First-principles data

Within r2SCAN meta-GGA, TiMoAl6 (space group P4/mmm, tetragonal) is found to have a bulk modulus of 134 GPa. AgP3Se6 (space group R3, rhombohedral) was studied in optB86b-vdW, where its computed offset of the lowest direct gap above the band gap Eg in a free-standing single layer equals 0.11 eV, its monolayer ionization potential equals 5.52 eV, its vacuum level difference across the freestanding monolayer equals 0.00 eV, its computed Eg(monolayer) − Eg(bulk) equals 0.36 eV and its 2D magnetization M2D of a freestanding layer equals 0 μB per nm². Ta3C2 (space group P-3m1, trigonal) was studied in r2SCAN meta-GGA, where its net spin moment equals 0.0 μB per atom. MgTiNb2N4 (space group Pnnm, orthorhombic) was studied in r2SCAN meta-GGA, where its net spin moment equals 0.0 μB per atom. triclinic magnesium pyroborate was studied in HSE06 hybrid DFT, where its computed band gap equals 7.2 eV. Within HSE06 hybrid DFT, Na6PbO5 (space group I4mm, tetragonal) is found to have a volume of 14 Å^3/atom. In the lab, it shows a volume of 13.72 Å³/atom (diffraction). Ba2NiUO6 (space group Fm-3m, cubic) was studied in r2SCAN meta-GGA (remark: the magnetic order is undecided), where its largest local moment equals 1.62 μB, its magnetization equals 0.00 T and its E(lowest non-FM order) − E(FM) equals 0.0 meV per magnetic atom. KNbS3 (space group Cmc21, orthorhombic) was studied in HSE06 hybrid DFT, where its computed band gap equals 1.5 eV. Within HSE06 hybrid DFT, SiB2O5 (space group I-4, tetragonal) is found to have a computed direct band gap of 7.74 eV. Within r2SCAN meta-GGA, CeSc3Al4 (space group R-3m, rhombohedral) is found to have a bulk modulus of 73 GPa. Sr2HfO4 (space group P21/c, monoclinic) was studied in HSE06 hybrid DFT, where its computed band gap equals 5.6 eV. LaY4N5 (space group C2/m, monoclinic) was studied in r2SCAN meta-GGA, where its computed band gap equals 0.6 eV. LaBeCl5 (space group P-1, triclinic) was studied in r2SCAN+rVV10, where its volume equals 25 Å^3/atom. manganese selenide (space group P-43m, cubic) was studied in r2SCAN meta-GGA, where its net spin moment equals 2.5 μB per atom. Within r2SCAN meta-GGA, Li2CuBN2 (space group P-3m1, trigonal) is found to have a ΔHf of -0.6 eV per atom. Zr6RuCdZn (space group P-6, hexagonal) was studied in r2SCAN meta-GGA, where its net spin moment equals 0.0 μB per atom. Within DFT (PBE), CaSiB2O6 (space group C2/c, monoclinic) is found to have a volumetric mass density of 3.67 g cm⁻³ and a cohesive energy (E_coh) of 6.32 eV per atom. Li2(OH)Cl (space group Cmcm) was studied in r2SCAN+rVV10, where its volumetric mass density equals 1.94 g cm⁻³, its E_compound − E_competing phases equals 7 meV atom⁻¹ and its cohesive energy (E_coh) equals 3.79 eV per atom. Within r2SCAN+rVV10, MnOF (space group P41212, tetragonal) is found to have a ΔHf of -2.5 eV per atom. Within r2SCAN meta-GGA, cadmium sulphate (space group I-42m, tetragonal) is found to have a volumetric mass density of 4.85 g cm⁻³ and a cohesive energy (E_coh) of 4.08 eV per atom. When CdSO4 (Pmn21) is measured, the density is 4.7 g/cm³ (288 K). Within r2SCAN meta-GGA, LuScB8 (space group Cmmm, orthorhombic) is found to have a ΔHf of -0.6 eV per atom. Cu4NiTiSe4 (space group C2, monoclinic) was studied in r2SCAN+rVV10, where its volume equals 18 Å^3/atom. MnTiO4 (space group P21/m) was studied in r2SCAN+U, where its largest local moment equals 2.65 μB, its magnetization equals 0.00 T and its E(lowest non-FM order) − E(FM) equals 0.0 meV per magnetic atom. Fe(SO4)F (space group C2/c) was studied in DFT (PBE), where its largest local moment equals 3.79 μB, its magnetization equals 0.00 T and its E(lowest non-FM order) − E(FM) equals -122 meV per magnetic atom. Measurements on Fe(SO4)F (C2/c) find an ordered moment of 4.32 μB (for Fe, at 2 K, by neutron diffraction). Within r2SCAN meta-GGA, Li2TeF6 (space group P31m, trigonal) is found to have a volume of 11 Å^3/atom. Pb2PaO4Cl (space group P4/mmm, tetragonal) was studied in r2SCAN+rVV10, where its volume equals 17 Å^3/atom. K2HgGeSe4 (space group I-42m, tetragonal) was studied in r2SCAN+rVV10, where its volumetric mass density equals 5.12 g cm⁻³, its E_compound − E_competing phases equals -15 meV atom⁻¹ and its cohesive energy (E_coh) equals 3.02 eV per atom. Within DFT (PBE), BaSb2 (space group P21/m) is found to have a computed band gap of 0.0 eV. Within r2SCAN meta-GGA, Sr2SiP4 (space group I-42d, tetragonal) is found to have a net spin moment of 0.0 μB per atom. Within r2SCAN+rVV10, vanadium(III) chloride (space group R-3, rhombohedral) is found to have a ΔHf of -1.7 eV per atom. When VCl3 (R-3) is measured, the formation enthalpy is -580.7 kJ/mol (298 K). Within r2SCAN+U+rVV10, CrF2 (space group P21/c) is found to have a computed direct band gap of 1.88 eV. KVCl3 (space group P63/mmc, hexagonal) was studied in PBE+U, where its ΔHf equals -1.8 eV per atom. Experiment gives KVCl3 (phase not stated) a formation enthalpy of -235.1 kcal/mol.